HSE06 run on mixed-valence perovskite AuBr₃Cs, cell and ions relaxed in r2SCAN+rVV10 finished: theoretical least direct gap = 0.78 eV [experiment: band gap = 1.6 eV]
PBEsol run on gamma-TiAl in P4/mmm finished: formation energy = -0.40 eV per atom [experiment: formation enthalpy = -72.7 kJ/mol]
evGW0 run on B1 rubidium bromide, cell and ions relaxed in r2SCAN+rVV10 finished: theoretical least direct gap = 7.73 eV [experiment: band gap = 7.4 eV (rocksalt)]
PBEsol run on K2ZnSn2Se6 in P4/ncc finished: theoretical least direct gap = 1.53 eV
HSE06 run on tetragonal spinel LiZnNbO4 in P4322 finished: static dielectric constant = 16.3 [experiment: static permittivity = 15.6 (powder, microwave dielectric measurement)]
r2SCAN0 run on B20 FeGe in P213 finished: theoretical band gap = 0.00 eV [experiment: band gap = 0 eV (a metal, no gap)]
RPBE run on orthorhombic barium manganese fluoride (BaMnF₄) in Cmc2₁, orthorhombic (remark: in its own antiferromagnetic order) finished: net magnetic moment = 0.00 μB per atom
r2SCAN+D4 run on HgSO4 in Pmn21 finished: formation energy = -1.18 eV per atom [experiment: formation enthalpy = -704.17 kJ/mol (298 K)]
r2SCAN+D3 run on cubic niobium (Nb) in Im-3m, cubic finished: isotropic shear modulus = 25.3 GPa, isotropic Young's modulus = 72.4 GPa, isotropic Poisson's ratio = 0.433, elastic constant C11 = 262 GPa, elastic constant C12 = 141 GPa, elastic constant C13 = 141 GPa [experiment: shear modulus = 38 GPa (bcc), Young's modulus = 105 GPa (293 K, isotropic aggregate), Poisson's ratio = 0.4 (bcc, polycrystal, from sound speeds, textured <110> along BD), C11 = 246.5 GPa (bcc), C12 = 129 GPa (bcc)]
MS2 run on orthorhombic perovskite sodium manganese trifluoride finished: spin moment of Mn = 4.18 μB
G0W0 from HSE06 run on CsErZnTe3 in Cmcm, on the r2SCAN+rVV10 structure (remark: 4f levels left out) finished: theoretical band gap = 2.81 eV [experiment: band gap = 2.12 eV (orthorhombic, approximate)]
r2SCAN run on half-Heusler MnNiSb in F-43m, cubic finished: spin moment of Mn = 3.88 μB, spin moment of Ni = 0.18 μB [experiment: ordered moment = 3.85 μB (half-Heusler, for Mn, spin moment only, XMCD sum rules), ordered moment = 0.19 μB (for Ni, 15 K, polarized neutron scattering)]
revTPSS run on Pb3Bi2S6 in Cmcm finished: formation energy = -0.47 eV per atom
r2SCAN run on alpha-calcium fluoride finished: static dielectric constant = 7.3 [experiment: static permittivity = 6.8 (at 300 K, by the method of substitution, on single crystals)]
rev-vdW-DF2 run on hcp cadmium finished: isotropic shear modulus = 16.4 GPa, isotropic Young's modulus = 44.1 GPa, isotropic Poisson's ratio = 0.347, elastic constant C11 = 93.0 GPa, elastic constant C12 = 50.9 GPa, elastic constant C13 = 33.7 GPa [experiment: shear modulus = 24 GPa (polycrystal, 298 K), Young's modulus = 62.6 GPa (hcp), Poisson's ratio = 0.3 (isotropic), C11 = 121 GPa (hcp, single crystal), C12 = 40.4 GPa, C13 = 40.53 GPa (hcp, single crystal, 300 K, adiabatic)]
AM05 run on NaCl-type sodium bromide finished: bulk modulus = 18 GPa [experiment: bulk modulus = 19.9 GPa (298 K)]
B3LYP run on pyrochlore lanthanum hafnate in Fd-3m, cubic (remark: the highest of several) finished: LO phonon at Γ = 641 cm⁻¹
vdW-DF-cx run on monoclinic zinc phosphorus trisulfide (Zn₂P₂S₆) in C2/m, monoclinic finished: lattice constant a = 5.931 Å, lattice constant b = 10.274 Å, lattice constant c = 6.705 Å, cell angle β = 106.99 degrees [experiment: a = 5.958, b = 10.325, c = 6.765 Å (monoclinic layered, single crystal, single-crystal XRD, on the paper's own axes)]
optB88-vdW run on eulytite (bismuth orthosilicate) finished: elastic constant C33 = 146 GPa, elastic constant C44 = 49.6 GPa, elastic constant C66 = 49.6 GPa
r2SCAN0 run on monoclinic GeIn₂Na₂S₆ in Cc, monoclinic finished: theoretical band gap = 4.45 eV [experiment: band gap = 3.17 eV (powder, 298 K, UV-vis diffuse reflectance)]
BLYP run on corundum-type Mg₄O₉Ta₂ finished: highest phonon at Γ with LO-TO splitting = 776 cm⁻¹
PBE0 run on CsCl-type CdTm finished: Debye temperature = 221 K
LAK run on cotunnite (lead chloride) in Pnma, orthorhombic finished: formation energy = -1.58 eV per atom [experiment: formation enthalpy = -359 kJ/mol (orthorhombic)]
r2SCAN0 run on inverse spinel cobalt ferrite in Imma, orthorhombic finished: theoretical band gap = 3.42 eV